DFT-PBE predicts that BDyNi4 in P6/mmm has a volume of 12.4 Å³/atom.
DFT-r2SCAN predicts that Bi2PbRb2 in Ibam (NM calculation) has a volume of 47.7 Å³/atom.
r2SCAN+U gives lepidocrocite (iron(III) oxyhydroxide) in Cmcm a volume of 8.8 Å³/atom. In experiments on it, the volume is 9.26 Å³/atom (diffraction).
DFT-r2SCAN gives Hf3Nb2Ir3 in P63/mcm a volume of 18.1 Å³/atom.
r2SCANh predicts that AlLiP4Sn2 in I-4 has a volume of 22.8 Å³/atom.
DFT-r2SCAN predicts that GaPd2Sn in Pmc21 has a volume of 17.7 Å³/atom.
DFT-r2SCAN gives F5KTi in Ima2 a volume of 14.6 Å³/atom.
r2SCAN+rVV10 gives ordered NbI3.5Br0.5 in Pc (NM calculation) a volume of 35.2 Å³/atom.
DFT-r2SCAN predicts that CaKP in F-43m has a volume of 30.7 Å³/atom.
r2SCAN+D4 gives ClH4P in F-43m a volume of 15.0 Å³/atom.
r2SCAN+D3 predicts that ordered Hf0.5Ti0.5NBr in Pmmn has a volume of 19.6 Å³/atom.
r2SCAN+rVV10 gives ordered Ta0.5Nb0.5SCl3 in Cc a volume of 24.5 Å³/atom.
r2SCAN+rVV10 gives BaCa2Br6 in P-31m a volume of 36.0 Å³/atom.
DFT-r2SCAN gives SrPbTi2O6 in R3 a volume of 12.2 Å³/atom.
LAK gives K2P2Si in Ibam a volume of 27.0 Å³/atom.
DFT-r2SCAN predicts that Pt2SnTh2 in P4/mbm has a volume of 24.1 Å³/atom.
r2SCAN+rVV10 gives Li2BiO2I in Pmm2 a volume of 18.8 Å³/atom.
DFT-PBE gives B4Mn2W in Immm a volume of 8.5 Å³/atom.
DFT-r2SCAN gives high-pressure orthorhombic iron tetraphosphide a volume of 14.1 Å³/atom. Experimentally, it has a volume of 14.13 Å³/atom (diffraction).
r2SCAN+rVV10 gives Li3Cu2Ga5Se10 in C222 a volume of 22.2 Å³/atom.
DFT-r2SCAN gives CuRbTe3Zr in Cmcm a volume of 31.2 Å³/atom.
r2SCAN+rVV10 gives Bi2Hf3Lu2S12 in C2/m a volume of 25.0 Å³/atom.
DFT-r2SCAN predicts that AlIr2Mn in Pm-3m has a volume of 13.7 Å³/atom.
r2SCAN+U predicts that CoO6SbSr2 in P-1 has a volume of 12.4 Å³/atom.
DFT-r2SCAN predicts that GaInS3 in R3m has a volume of 22.7 Å³/atom.
DFT-r2SCAN gives HfWB4 in Immm a volume of 9.2 Å³/atom.
DFT-r2SCAN gives F6KNaV in P4/nmm a volume of 15.6 Å³/atom.
DFT-r2SCAN predicts that Cu2I3Rb in Cmcm has a volume of 34.7 Å³/atom.
DFT-r2SCAN predicts that EuGaPO4 in P21/m has a volume of 16.5 Å³/atom.
DFT-PBE predicts that LiNbO3-type FeScO3 in R3c has a volume of 11.0 Å³/atom.
DFT-r2SCAN predicts that As2La2Pd in P63/mmc has a volume of 25.4 Å³/atom.
DFT-r2SCAN gives Ba2AgSbO6 in Fm-3m a volume of 14.3 Å³/atom.